DFT results

Calculations on Cd3ZnTe4 (P-43m) with HSE06 yield a theoretical band-gap energy of 1.71 eV.
Calculations on Co2MnO6H (Cm) with HSE06 yield a theoretical band-gap energy of 1.59 eV.
With r²SCAN, we obtain for Co16FeMn7Si8 (Fm-3m) a theoretical band-gap energy of 0.00 eV.
With HSE06, we obtain for B6C12N7 (R-3c) a theoretical band-gap energy of 0.90 eV.
With r²SCAN, we obtain for Sc2Ba2Se5 (P-1) a theoretical band-gap energy of 1.77 eV.
With r2SCAN+rVV10, we obtain for Ga2Zn2MnP4 (Pbcm) a theoretical band-gap energy of 0.75 eV.
Calculations on AlCo5Si2 (P4/mmm) with r²SCAN yield a theoretical band-gap energy of 0.00 eV.
Calculations on Y2Ni2S5 (R3) with r2SCAN+rVV10 yield a theoretical band-gap energy of 0.00 eV.
With HSE06+D3, we obtain for HfNiBi2O6 (Pc) a theoretical band-gap energy of 3.96 eV.
With r²SCAN, we obtain for Mn2ThB2 (I4/mmm) a theoretical band-gap energy of 0.00 eV.
With r²SCAN, we obtain for ZrCuBa2N3 (P4/mmm) a theoretical band-gap energy of 0.00 eV.
With optB86b-vdW, we obtain for Sb2As2Se3 (R-3m) a theoretical band-gap energy of 0.00 eV.
With HSE06, we obtain for Bi3ScO6 (R-3) a theoretical band-gap energy of 3.46 eV.
Calculations on ordered PbZr0.25Ti0.75O3 (I4mm) with HSE06 yield a theoretical band-gap energy of 3.27 eV.
With r2SCAN+rVV10, we obtain for VCrTe4 (P21/c) a theoretical band-gap energy of 0.08 eV.
Calculations on GdPr5O8 (P3m1) with HSE06 (remark: 4f levels left out) yield a theoretical band-gap energy of 1.25 eV.
With HSE06, we obtain for Pd2BaS4 (P21/m) a theoretical band-gap energy of 1.79 eV.
With r²SCAN, we obtain for GaCuO (C2/m) a theoretical band-gap energy of 0.00 eV.
With r²SCAN, we obtain for ScMnO3 (R3m) a theoretical band-gap energy of 0.82 eV.
Calculations on VP2O7 (P21) with r2SCAN+U yield a theoretical band-gap energy of 1.11 eV.
Calculations on FeBi2O5 (P1) with r²SCAN yield a theoretical band-gap energy of 0.18 eV.
With r2SCAN+U, we obtain for Cd3CuO4 (Pm) a theoretical band-gap energy of 0.17 eV.
Calculations on CoSb2Te5 (P3) with r2SCAN+rVV10 yield a theoretical band-gap energy of 0.00 eV.
With r2SCAN+U, we obtain for MoO (P-4m2) a theoretical band-gap energy of 0.00 eV.
Calculations on CdZnSnSbAsTe (P3m1) with r2SCAN+rVV10 yield a theoretical band-gap energy of 0.15 eV.
Calculations on Sc3LaSi3 (P21/c) with r²SCAN yield a theoretical band-gap energy of 0.00 eV.
With evGW0, we obtain for Hf2N2S (P-3m1) a theoretical band-gap energy of 1.98 eV.
Calculations on Nb5Cu3Ba8O24 (Amm2) with r²SCAN yield a theoretical band-gap energy of 0.00 eV.
Calculations on Ge3N4 (Imma) with DD-r2SCANH with spin-orbit coupling yield a theoretical band-gap energy of 2.34 eV.
With G0W0 with spin-orbit coupling, we obtain for VBi2CsO6 (P21/m) a theoretical band-gap energy of 4.21 eV.
With HSE06, we obtain for CoCaSrN2 (C2/m) a theoretical band-gap energy of 1.85 eV.
Calculations on pyrochlore Os2Cd2O7 with HSE06 yield a theoretical band-gap energy of 1.58 eV. Measurements on Os2Cd2O7 (Fd-3m) find a band gap of 0.08 eV (pyrochlore, resistivity).